Calculated properties

With PET-MAD-S 1.6 (machine-learned potential), we obtain for Ba2BiMg2P2SbSr2 (Cm) a volume per atom of 32.9 Å³/atom.
With PBEsol, we obtain for AlC2Nb (P4/mmm) a volume per atom of 10.4 Å³/atom.
Calculations on MgAg6Al (P4/mmm) with PBEsol yield a volume per atom of 16.6 Å³/atom.
With PET-OMat-S (machine-learned potential), we obtain for Ca2O8Si3 (C2/m) (biaxial ε∥ = -1%, (001) plane) a volume per atom of 10.6 Å³/atom.
With MS0, we obtain for AgI3 (R-3m) (at 6 GPa) a volume per atom of 32.4 Å³/atom.
Calculations on NbSe2 (P63/mmc) ([1-100] axis strained uniaxially by +3%) with rev-vdW-DF2 yield a volume per atom of 21.7 Å³/atom. As measured, unstrained NbSe2 (P-6m2) has a volume of 21.56 Å³/atom (diffraction).
With MACE-MPA-0+D3(BJ) (machine-learned potential), we obtain for SnGe5Se12 (C2) (-1% uniaxial strain along [100]) a volume per atom of 28.5 Å³/atom.
With LDA, we obtain for C4GeSi3 (Amm2) a volume per atom of 11.0 Å³/atom.